{"compound": "rock-salt NaI", "system": "on the r2SCAN+rVV10 structure", "method": "AFQMC", "remark": "in a supercell of 8 atoms, carried to the infinite crystal by the RPA", "cell volume per atom [A^3/atom]": 33, "experimental value": "volume 33.90 Å³/atom (diffraction)"}
{"compound": "sillenite-type Bi12SiO20", "method": "HSE06", "cell volume per atom [A^3/atom]": 16, "experimental value": "volume 15.63 Å³/atom (diffraction)"}
{"compound": "InAs (indium arsenide)", "method": "HSEsol", "cell volume per atom [A^3/atom]": 28, "experimental value": "volume 27.79 Å³/atom (diffraction)"}
{"compound": "ThO2", "space_group": "Fm-3m", "system": "on the r2SCAN structure", "method": "AFQMC", "remark": "in a supercell of 6 atoms, carried to the infinite crystal by the RPA", "cell volume per atom [A^3/atom]": 15, "experimental value": "volume 14.63 Å³/atom (diffraction)"}
{"compound": "K2CrO4", "space_group": "Pnma", "method": "optB86b-vdW", "cell volume per atom [A^3/atom]": 16, "experimental value": "volume 16.84 Å³/atom (diffraction)"}
{"compound": "C15 LaPt2", "space_group": "Fd-3m", "method": "vdW-DF3-opt2", "cell volume per atom [A^3/atom]": 20, "experimental value": "volume 19.43 Å³/atom (diffraction)"}
{"compound": "monoclinic Gd(NO3)(OH)2", "space_group": "P21", "method": "r2SCAN+D3", "cell volume per atom [A^3/atom]": 10, "experimental value": "volume 10.11 Å³/atom (296 K, diffraction)"}
{"compound": "rock-salt SrTe", "method": "AM05", "cell volume per atom [A^3/atom]": 37}